Calculated properties

| crystal | symmetry | system | method | remark | result | measured |
|---|---|---|---|---|---|---|
| InGaNAs | R3m | biaxially strained by +1% in the (11-20) plane | LDA | - | unit cell dimension c 19.77 Å; density 6.194 g/cc; nearest-neighbor distance averaged over all atoms 2.218 Å; shortest center-to-vertex distance in the As coordination polyhedron 2.498 Å; distance from As to its farthest first-shell neighbor 2.539 Å; strain component in the direction normal to (11-20) -1.374 % | - |
| GeSi2 | C2/m | +3.6% uniaxial strain along [100] | optB86b-vdW | - | average volume per atom 21.9 Å³/atom | - |
| YMn3Nb3Ge6 | P6mm | - | optB86b-vdW | - | calculated band gap 0.00 eV | - |
| ordered In$_{0.125}$Ga$_{0.875}$Se | P3m1 | - | PBE+D3(BJ) | - | heat of formation -0.54 eV/atom | - |
| ordered In$_{0.5}$Ga$_{0.5}$N | Cm | +3% uniaxial strain parallel to [001] | PBEsol | - | electron effective mass m* 0.06 m_0 | - |
| ferroelectric LiNbO$_{3}$ | R3c | - | PBEsol | - | incompressibility 116 GPa | bulk modulus 112 GPa |
| VSeS | P-6m2 | - | PBE+D3(BJ) | without LO-TO splitting | highest Γ-point phonon frequency 413 cm-1 | - |
| HgCl$_{2}$ | - | ultrathin sheet | LDA | - | average in-plane Young's modulus Y$_{2D}$ 24.31 N/m | - |
| 3C-SiC | - | biaxially strained by -0.5% in the (001) plane | PW91 | - | E$_{strain}$ 0.655 meV/atom; half-trace of the in-plane stress tensor (compression negative) -2.192 GPa | - |
| cubic SnHfO$_{3}$ | - | - | PBE | - | average volume per atom 14.3 Å³/atom | - |
| Sc2InN3 | P-3m1 | - | PET-MAD-S 1.6 (machine-learned potential) | - | heat of formation -1.46 eV/atom | - |
| ordered Si$_{0.5}$Ge$_{2.5}$Sb$_{4}$ | Pm | - | r2SCAN | - | heat of formation 0.32 eV/atom | - |
| PbZn$_{2}$PSb | P4mm | lattice parameters set to PbZn$_{2}$PAs values | PBE | - | nearest-neighbor distance averaged over all atoms 2.684 Å; mean distance between the antimony site and the 4 closest atoms 2.627 Å | - |
| ordered CdS$_{0.5}$Se$_{0.5}$ | P-4m2 | under +2.4% shear between [100] and [001] | PBEsol | - | E$_{strain}$ 1.134 meV/atom; shear component of the stress tensor 0.577 GPa | - |
| ordered Ge$_{0.5}$Si$_{0.5}$O$_{2}$ | I-4 | biaxially strained by +2.25% in the (001) plane | LDA | - | E$_{strain}$ 1.602 meV/atom; half-trace of the in-plane stress tensor (compression negative) 0.797 GPa | - |
| HfZrGe2O8 | P-4m2 | - | MACE-MPA-0 (machine-learned potential) | - | C$_{44}$ 50.95 GPa; Poisson's ratio (Hill) 0.344; polycrystalline longitudinal elastic wave velocity v$_{l}$ 6.440 km/s; polycrystalline transverse sound velocity 3.140 km/s; Debye temperature (elastic) 449.1 K | - |
| Ag$_{2}$TaSbO$_{6}$ | R-3 | - | PET-OMat-S (machine-learned potential) | - | average volume per atom 12.3 Å³/atom | - |
| In$_{2}$GaSb$_{3}$ | P3m1 | - | r2SCAN | - | C$_{44}$ 21.64 GPa; Poisson's ratio (Hill) 0.275; Vickers hardness H$_{V}$ from an empirical formula 3.615 GPa; polycrystalline longitudinal elastic wave velocity v$_{l}$ 3.730 km/s; polycrystalline transverse sound velocity 2.077 km/s; Debye temperature (elastic) 214.4 K | - |
| ordered In$_{0.6}$Al$_{0.4}$As | Cm | biaxially strained by -1.5% in the (001) plane | SevenNet-0 (machine-learned potential) | - | average volume per atom 26.6 Å³/atom | - |
| Pd$_{3}$Ag | I4/mmm | - | r2SCAN | - | average volume per atom 15.5 Å³/atom | - |
| Sn3SSe5 | P3m1 | -4.5% uniaxial strain along [0001] | HSEsol | - | calculated band gap 0.77 eV | unstrained Sn3SSe5 (alloy, P-3m1): optical gap 1.41 eV (300 K, piezoreflectance) |
| Si$_{3}$N$_{4}$ | P6$_{3}$/m | P = 20 GPa, initial space group P63/m | HSE06 | - | calculated band gap 5.97 eV | Si3N4 (Fd-3m) at ambient pressure: band gap 5.05 eV |
| ScTiC$_{2}$ | R-3m | +2% uniaxial strain parallel to [0001] | PBE | - | electronic DOS in a window of about ±0.2 eV centered on the Fermi energy 0.441 states/eV per atom; Fermi-surface average of v$_{F}$ 5.468 10⁵ m/s; E$_{strain}$ 3.721 meV/atom; uniaxial stress (tension positive) 5.381 GPa | - |
| ordered LiTa$_{0.5}$Nb$_{0.5}$O$_{3}$ | R-3 | biaxially strained by +1.5% in the (0001) plane | PBEsol | - | electron effective mass m* 0.60 m_0 | - |
| α-LiAlO$_{2}$ | R-3m | -1.5% uniaxial strain parallel to [0001] | RPBE | - | frequency of the lowest Γ-point optical mode (negative values denote imaginary frequencies) 235.8 cm-1; direction-averaged optical dielectric constant 3.102 | - |
| ordered Sn$_{0.75}$Ge$_{0.25}$O$_{2}$ | Pmmm | under +0.75% shear between [001] and [010] | PBE | - | hole effective mass (harmonic mean over directions) 1.664 m_0; E$_{strain}$ 0.074 meV/atom; shear component of the stress tensor 0.285 GPa | - |
| FeSe | - | ultrathin sheet, +0.5% equibiaxial in-plane strain | LDA | doubtful; without LO-TO splitting | highest Γ-point phonon frequency 355 cm-1 | - |
| TiSi$_{2}$ | Fm-3m | - | PBE | - | electronic DOS in a window of about ±0.2 eV centered on the Fermi energy 1.076 states/eV per atom; Fermi-surface average of v$_{F}$ 3.580 10⁵ m/s | - |
| ordered Cs$_{0.5}$Rb$_{0.5}$InCl$_{3}$ | F-43m | - | PET-OMat-S (machine-learned potential) | without LO-TO splitting | highest Γ-point phonon frequency 247 cm-1 | - |
| SmNi3Si2 | P6/mmm | - | PBE | 4f levels left out | calculated gap between occupied and unoccupied bands at the sampled k-points (may overestimate the band gap, reported as 0 below 0.1 eV) 0.00 eV | - |
| TlPbBr$_{3}$ | Pm-3m | - | PBE | - | electron effective mass m* 0.22 m_0 | - |
| BaAu$_{5}$ | P6/mmm | +3% uniaxial strain parallel to [1-100] | PBEsol+SOC | doubtful: the k-mesh, or the interpolation on it, may be too coarse | electronic DOS in a window of about ±0.2 eV centered on the Fermi energy 0.443 states/eV per atom | - |